Ga4NP2As (Pm) / PET-OMAD-S (machine-learned potential) / atomic volume 18.1 Å^3/atom
zircon-type lutetium(III) phosphate (I41/amd) / MACE-MPA-0+D3(BJ) (machine-learned potential) / atomic volume 11.4 Å^3/atom [experimental value: volume = 11.45 Å³/atom (diffraction)]
HgHfN2 (P3m1) / PBEsol / atomic volume 13.8 Å^3/atom
Ca4HfZr3S12 (Pm) / MACE-MPA-0 (machine-learned potential) / atomic volume 22.0 Å^3/atom
CdZn4S2Se3 (Imm2), -1% biaxial strain in the (100) plane / Stillinger-Weber (force field) / atomic volume 22.4 Å^3/atom
V5S4 (I4/m) / PBEsol / atomic volume 13.6 Å^3/atom [experimental value: volume = 14.47 Å³/atom (diffraction)]
ZrNbZn6 (Cmmm), P4/mmm order / MACE-MPA-0 (machine-learned potential) / atomic volume 16.1 Å^3/atom
A-type Y2O3 (P-3m1), -3% uniaxial strain along [11-20] / PET-OMat-S+D3(BJ) (machine-learned potential) / atomic volume 13.5 Å^3/atom [experimental value: unstrained Y2O3 (Ia-3): volume = 14.81 Å³/atom (diffraction)]
KNaAl2Ge2 (P4mm) / PBEsol / atomic volume 23.5 Å^3/atom
Fe3Co3Pt2Ni2 (P4mm) / MACE-MPA-0 (machine-learned potential) / atomic volume 12.4 Å^3/atom
rutile molybdenum(IV) oxide, +1.5% biaxial strain in the (110) plane / PBEsol / atomic volume 11.5 Å^3/atom [experimental value: unstrained MoO2 (P42/mnm): volume = 11.02 Å³/atom (diffraction)]
FeIr2Al4 (P4/mmm) / r2SCAN / atomic volume 14.2 Å^3/atom